Calculated properties

PET-OMAD-S (machine-learned potential) run on PtS in P42/mmc, +1.8% shear strain between [110] and [001] (remark: without LO-TO splitting) finished: highest optical phonon frequency at Γ = 462 cm^-1
MACE-MPA-0 (machine-learned potential) run on AlBAs2 in R3m, on the lattice of AlBP2 (remark: without LO-TO splitting) finished: highest optical phonon frequency at Γ = 542 cm^-1
PBE run on defect chalcopyrite CdGa2Se4 in I-4 (remark: without LO-TO splitting) finished: highest optical phonon frequency at Γ = 239 cm^-1 [observed: highest zone-centre phonon = 257 cm⁻¹ (single crystal, room-temperature Raman)]
PET-OMat-S (machine-learned potential) run on MgFeTe2 in P3m1 (remark: without LO-TO splitting) finished: highest optical phonon frequency at Γ = 268 cm^-1
PBE run on Cs5RbCl6 in P2/m (remark: without LO-TO splitting) finished: highest optical phonon frequency at Γ = 141 cm^-1
PBEsol run on matlockite-type BaFI in P4/nmm (remark: without LO-TO splitting) finished: highest optical phonon frequency at Γ = 244 cm^-1
LDA run on tausonite (SrTiO3), +2% biaxial strain in the (001) plane (remark: without LO-TO splitting) finished: highest optical phonon frequency at Γ = 562 cm^-1 [observed: unstrained SrTiO3 (cubic perovskite, Pm-3m): highest zone-centre phonon = 546 cm⁻¹ (earlier experimental reports)]
PBEsol run on Cu2PbGeS4 in I-4, +2.4% biaxial strain in the (001) plane, other dimensions held (remark: without LO-TO splitting) finished: highest optical phonon frequency at Γ = 319 cm^-1
PBEsol run on InAlN2 in Pmn21 (remark: without LO-TO splitting) finished: highest optical phonon frequency at Γ = 721 cm^-1
PBE run on HfTiO4 in I-4m2, +0.75% shear strain between [110] and [001] (remark: doubtful: the cells may differ in a second way, such as a distortion that only some of them made, so their differences needn't come from the stated change; without LO-TO splitting) finished: highest optical phonon frequency at Γ = 667 cm^-1
PBEsol run on TeMoO6 in P4mm (remark: without LO-TO splitting) finished: highest optical phonon frequency at Γ = 956 cm^-1
PBEsol run on TaAg in P4/nmm (remark: without LO-TO splitting) finished: highest optical phonon frequency at Γ = 167 cm^-1